Calculations on TiVO4 in Pc (+2.25% biaxial strain in the (001) plane) with PBE yield a net magnetic moment of 0.17 μB per atom.
Calculations on orthorhombic Mn2IrSi2 in Pnnm with PBE yield a net magnetic moment of 1.06 μB per atom.
Calculations on tetragonal BaY2Ni2O7 in I4/mmm with r2SCAN yield a net magnetic moment of 0.17 μB per atom.
Calculations on kagome LuMn6Sn6 in P6/mmm (ε_biax = +2% in the (0001) plane) with PBE yield a net magnetic moment of 0.99 μB per atom.
Calculations on tetragonal CdCoTe2 in P-4m2 with PBE yield a net magnetic moment of 0.00 μB per atom.
With r²SCAN+rVV10, we obtain for rhombohedral SrTi2B2O7 in R32 a net magnetic moment of 0.17 μB per atom.
With PBE, we obtain for cubic FePt in Pm-3m (remark: not the ground state) a net magnetic moment of 1.72 μB per atom. Experiment gives FePt (P4/mmm) a saturation moment per atom of 1.7 μB (magnetization).
Calculations on orthorhombic NaFeF3 in Cmcm with HSE06 yield a net magnetic moment of 0.80 μB per atom.
With r2SCAN, we obtain for orthorhombic RuCo11 in Pmm2 a net magnetic moment of 1.66 μB per atom.
Calculations on a sheet of VSnSe3S with RPBE yield a net magnetic moment of 0.15 μB per atom.
With PBE, we obtain for LaYV8B2 in P6/mmm a net magnetic moment of 0.00 μB per atom.
Calculations on orthorhombic Fe3C in Pnma (ε_biax = -2.4% in the (001) plane) with PBEsol yield a net magnetic moment of 1.19 μB per atom. As measured, unstrained Fe3C (cementite, Pnma) has a saturation moment per atom of 1.2 μB (291 K, average per Fe atom at 18 C).
With PBE, we obtain for orthorhombic MnCoB2 in Pmn21 (uniaxial strain ∥ [001]: +2.4%, transverse dimensions constant) a net magnetic moment of 0.50 μB per atom. Measurements on unstrained Co0.5Mn0.5B (alloy, Pnma) find a saturation moment per atom of 0.4245 μB (VSM).
Calculations on tetragonal K2MgCrF6 in I4/mmm with PBE yield a net magnetic moment of 0.40 μB per atom.
With PBE+U, we obtain for monoclinic Zr2Ni3O8 in C2/c a net magnetic moment of 0.31 μB per atom.
With PBE, we obtain for rhombohedral Ni3Fe in R-3m a net magnetic moment of 1.11 μB per atom. In the lab, Fe0.25Ni0.75 (Pm-3m) shows a saturation moment per atom of 1.22 μB (single crystal, 300 K, atomically ordered, volume magnetization).
Calculations on orthorhombic CrVO4 in Cmcm (ε_biax = +2.4% in the (010) plane) with r²SCAN+rVV10 (remark: not the ground state) yield a net magnetic moment of 0.50 μB per atom.
With PBE+U, we obtain for orthorhombic Li2NiVF7 in Imma a net magnetic moment of 0.00 μB per atom.
Calculations on Ti3Ag5 in P4/mmm with r²SCAN+rVV10 yield a net magnetic moment of 0.33 μB per atom.
With PBE, we obtain for rhombohedral LaCo12B6 in R-3m a net magnetic moment of 0.36 μB per atom. In experiments on LaCo12B6 (R-3m), the saturation moment per atom is 0.285 μB (5 K, at 5 T).
With AM05, we obtain for cubic Fe in Fm-3m (remark: doubtful) a net magnetic moment of 0.35 μB per atom. In the lab, Fe (bcc, Im-3m) shows a saturation moment per atom of 2.2 μB (0 K).
With LDA, we obtain for TiAl3O6 in R3 a net magnetic moment of 0.10 μB per atom.
With PBEsol, we obtain for trigonal Fe2Si in P-3m1 a net magnetic moment of 0.69 μB per atom.
With PBEsol, we obtain for hexagonal MnZnO2 in P-6m2 (remark: not the ground state) a net magnetic moment of 1.23 μB per atom.
Calculations on monoclinic La2Mn3Ir3Ge4 in P2/m (ε_biax = -0.75% in the (001) plane) with PBEsol yield a net magnetic moment of 0.54 μB per atom.
With LDA, we obtain for cubic Rb3MoI6 in Fm-3m (under 15 GPa pressure) (remark: doubtful: the run may have ended in a false, metastable or unconverged electronic or spin state) a net magnetic moment of 0.00 μB per atom.
Calculations on orthorhombic HfNbTi2O8 in Cmm2 (under 10 GPa pressure) with optB88-vdW yield a net magnetic moment of 0.05 μB per atom.
Calculations on monoclinic Cd2Mn3O8 in C2/m (biaxially strained by +3% in the (010) plane, cell otherwise fixed) with LDA yield a net magnetic moment of 0.69 μB per atom.
With r2SCAN, we obtain for Ru2FeSi in Fm-3m a net magnetic moment of 1.02 μB per atom.
Calculations on ThCo3 in R-3m (+0.5% biaxial strain in the (0001) plane) with PBEsol yield a net magnetic moment of 0.16 μB per atom.
Calculations on HgVSbO4 in P4322 with r2SCAN yield a net magnetic moment of 0.00 μB per atom.
With PBE, we obtain for orthorhombic Ba2TiRuO6 in Pmm2 a net magnetic moment of 0.00 μB per atom.